rVV10 gives CoAsS4 [No. 12] a G_VRH of 29.83 GPa, a Young's modulus (Voigt–Reuss–Hill average) of 74.08 GPa and a Poisson's ratio (Voigt–Reuss–Hill average) of 0.242.
r²SCAN gives Cs2BaCaZnSe4 [Cm] (+3% biaxial strain in the (010) plane) an E(ε) − E(0) of 5.826 meV atom⁻¹ and an average of the two in-plane principal stresses (tension taken as positive) of 0.802 GPa.
r²SCAN predicts that AlAgSe2 [No. 156] ([1-100] axis strained uniaxially by +1%) has a cell volume per atom of 21 A^3/atom. Measurements on unstrained AlAgSe2 (I-42d) find a volume of 23.83 Å³/atom (diffraction).
PET-MAD-S 1.6 (machine-learned potential) predicts that ZrPdSn [F-43m] (+2% biaxial strain in the (111) plane) has a cell volume per atom of 22 A^3/atom. In experiments on unstrained ZrPdSn (F-43m), the volume is 21.05 Å³/atom (diffraction).
HSE06 gives Nb6CN2 [No. 162] a wavenumber of the lowest-lying optical phonon at the Brillouin zone centre (negative if imaginary) of 166.1 1/cm.
r²SCAN predicts that 2H-YCuO2 [P63/mmc] (-0.8% uniaxial strain along [0001]) has a cell volume per atom of 15 A^3/atom.
PBEsol gives NbTa4N5 [No. 187] a ΔH_f of -1.3 eV atom⁻¹.
HSE06 gives TiMn2CdO6 [No. 146] a computed bandgap of 2.3 eV.
PBEsol gives NaPd2H [Fd-3m] a G_VRH of 15.19 GPa, a Young's modulus (Voigt–Reuss–Hill average) of 42.81 GPa, a C11 of 96.62 GPa, a C12 of 69.63 GPa, a C44 of 16.44 GPa and a Poisson's ratio (Voigt–Reuss–Hill average) of 0.409.
PBEsol predicts that In5ScN6 [P31m] has an electron band mass of 0.13 mₑ.
r²SCAN predicts that ZrPt2Zn [P4/mmm] has a ΔH_f of -0.8 eV atom⁻¹.
r²SCAN gives Ni5MnPtFe [No. 123] a cell volume per atom of 12 A^3/atom.
r²SCAN gives Cu5Ge [No. 65] (remark: without LO-TO splitting) a highest-frequency Γ mode without LO–TO splitting of 233 1/cm.
PET-OMAD-S (machine-learned potential) gives V2LiNaS4 [No. 164] (remark: without LO-TO splitting) a highest-frequency Γ mode without LO–TO splitting of 451 1/cm.
r²SCAN gives AlZn2Ag [No. 59] a ΔH_f of 0.0 eV atom⁻¹.
LDA predicts that GaRh3 [No. 194] has a ΔH_f of -0.3 eV atom⁻¹.
LDA predicts that SnPb2Br6 [No. 166] (P = 2 GPa) has a wavenumber of the lowest-lying optical phonon at the Brillouin zone centre (negative if imaginary) of 24.18 1/cm.
r²SCAN predicts that GaBAsSb [Pmm2] (at 3 GPa) has a cell volume per atom of 20 A^3/atom.
AM05 predicts that Al3PtNb2 [No. 65] (ε_biax = +2% in the (001) plane) has a DOS within ~0.2 eV of E_F of 0.442 states/eV per atom.
PET-OMAD-S (machine-learned potential) predicts that AlIn4P5 [No. 160] has a bulk modulus B_0 of 69 GPa.
HSE06 gives BiSbS2O6F2 [No. 6] a ΔH_f of -1.4 eV atom⁻¹.
PBEsol gives inverse spinel Fe3O4 (+3% [001] uniaxial strain, lateral dimensions fixed) (remark: doubtful) an E(ε) − E(0) of 7.272 meV atom⁻¹ and a stress along the uniaxial loading direction (positive for tension) of 8.179 GPa.
PBEsol+U gives AuLaOS [No. 67] a computed bandgap of 0.8 eV.
PBEsol predicts that cubic ReO3 (P = 3 GPa) has an a-axis lattice constant of 3.732 angstrom, a crystallographic density D_x of 7.482 g/cm³, a mean distance to the closest neighbouring atom of 1.866 angstrom, a shortest bond length from Re to its first coordination sphere of 1.866 angstrom, a maximum first-shell bond length around rhenium of 1.866 angstrom and a relative change in volume ΔV/V_0 of -1.114 %. In experiments on ReO3 (cubic, Pm-3m) at ambient pressure, the density is 7.424 g/cm³ (293 K, X-ray density). In experiments on ReO3 (simple cubic, Pm-3m) at ambient pressure, a = 3.734 Å.